DFT results

[PBE+D3(BJ)] BiSbTe2 (space group P3m1): energy of formation = -0.16 eV per atom
[DFT (r2SCAN)] HfAl2BaO6 (space group R32), in the unit cell of BaAl2TiO6: lowest optical phonon at the zone centre (negative if imaginary) = -242.0 cm⁻¹
[PET-OMat-S (machine-learned potential)] RhRu2 (space group C2/c), [001] axis strained uniaxially by -2.4%: energy relative to the unstrained cell = 9.755 meV/atom, uniaxial stress, positive in tension = -9.758 GPa
[TPSS] MoW3Se8 (space group Imm2), -2.25% equibiaxial strain in (010) (remark: doubtful): mean electron mass = 0.40 electron masses
[DFT (LDA)] AuCdSb (space group P4/nmm), at a pressure of 1 GPa: change in volume = -1.308 %
[DFT (PBEsol)] NaAs (space group P212121): bulk modulus = 25 GPa
[DFT (PBEsol)] Cd2Rh (space group P4/mmm): elastic constant C13 = 81.61 GPa, elastic constant C33 = 182.1 GPa, elastic constant C44 = 61.25 GPa, Poisson's ratio (Hill average) = 0.306, longitudinal speed of sound in a polycrystal = 4.317 km/s, transverse speed of sound in a polycrystal = 2.283 km/s
[revPBE] TaNbN2 (space group P-6m2), +2% biaxial strain in the (0001) plane: density of states within about 0.2 eV of the Fermi level = 0.209 states/eV per atom, mean Fermi velocity = 4.665 10⁵ m/s
[DFT (LDA)] TiWO4 (space group P-6m2), in the unit cell of WMoO4 (remark: doubtful): density of states within about 0.2 eV of the Fermi level = 0.156 states/eV per atom
[PET-MAD-S 1.6 (machine-learned potential)] NiBaS2 (space group P4/nmm), [110] axis strained uniaxially by +1%: volume = 21.7 Å³ per atom [lab value: unstrained NiBaS2 (P4/nmm): volume 21.82 Å³/atom (diffraction)]
[MACE-MPA-0 (machine-learned potential)] CsRbZrF6 (space group P-3m1), +1.5% uniaxial strain along [1-100]: volume = 20.6 Å³ per atom
[DFT (r2SCAN)] Ru5Mo3 (space group Pmm2), -1.5% equibiaxial strain in (001): density of states within about 0.2 eV of the Fermi level = 0.977 states/eV per atom, energy relative to the unstrained cell = 11.13 meV/atom, mean in-plane stress, positive in tension = -8.239 GPa
[GFN1-xTB (tight binding)] Ge3Si (space group P2/m): lowest optical phonon at the zone centre (negative if imaginary) = 53.84 cm⁻¹
[DFT (PBEsol)] Ru2WTi (space group P4/mmm), +1.5% equibiaxial strain in (001): strain normal to the (001) plane = -1.490 %
[MACE-MPA-0 (machine-learned potential)] NiMnCoFe (space group Pmmm): bulk modulus = 150 GPa
[PBE+U] FeScCa3O6 (space group R-3c): energy of formation = -3.08 eV per atom
[vdW-DF-C09] SnGeS2 (space group P1): mean electron mass = 0.21 electron masses
[DFT (PBE)] Ga2InLuO6 (space group Cm): calculated band gap = 1.99 eV
[EAM (force field)] PdCo (space group Pm-3m), in the unit cell of CoFe: bulk modulus = 362 GPa
[GW (G0W0 from PBEsol)] SnZrHfGeO8 (space group Pm), [001] axis strained uniaxially by -0.5%: calculated band gap = 3.82 eV
[DFT (LDA)] Mo3SnSe8, sheet (remark: doubtful): work function = 5.44 eV
[DFT (PBE)] TaHfVC3 (space group P3m1): density = 11.28 g/cm³, mean distance to the nearest neighbour = 2.196 Å, lattice constant a = 3.155 Å, lattice constant c = 30.49 Å
[GFN1-xTB (tight binding)] platinum disulfide (space group P-3m1): volume = 16.1 Å³ per atom [lab value: volume 18.26 Å³/atom (diffraction)]
[PBE+D3(BJ)] lithium aluminum telluride (space group R-3m): energy of formation = -0.61 eV per atom
[Stillinger-Weber (force field)] Hg3SeTe2 (space group C222): volume = 29.6 Å³ per atom
[DFT (PBEsol)] tin monosulfide, 2D sheet, ε = +3.2% along the shortest lattice translation, zero transverse strain (remark: doubtful: the k-points may have missed a band edge, or a crossing of bands): ionization potential = 4.65 eV
[MACE-MPA-0 (machine-learned potential)] La2YLuO6 (space group Pm), +3% uniaxial strain along [100]: energy relative to the unstrained cell = 4.113 meV/atom, uniaxial stress, positive in tension = 3.002 GPa
[r2SCAN+D3(BJ)] zirconium trichloride (space group P63/mcm), ε_biax = +1.6% in the (0001) plane, all other strains zero: mean distance to the nearest neighbour = 2.546 Å, shortest distance from Zr to its first shell of neighbours = 2.546 Å, longest distance from Zr to its first shell of neighbours = 2.546 Å
[DFT (PBE)] TiGeS2Se2, 2D sheet, in the unit cell of SnGeS2Se2: work function = 6.24 eV
[DFT (r2SCAN)] BaCaSn2O6 (space group P4/mmm), on the lattice of BaPbSn2O6 (remark: doubtful): hole mass (harmonic mean over directions) = 1.731 m_e
[B3LYP] ZnCd3Te2Se2 (space group Cmm2), [010] axis strained uniaxially by -0.75%: calculated band gap = 1.92 eV
[DFT (LDA)] Ge3SiO8 (space group R-3), -3% equibiaxial strain in (10-10): calculated smallest direct gap = 2.367 eV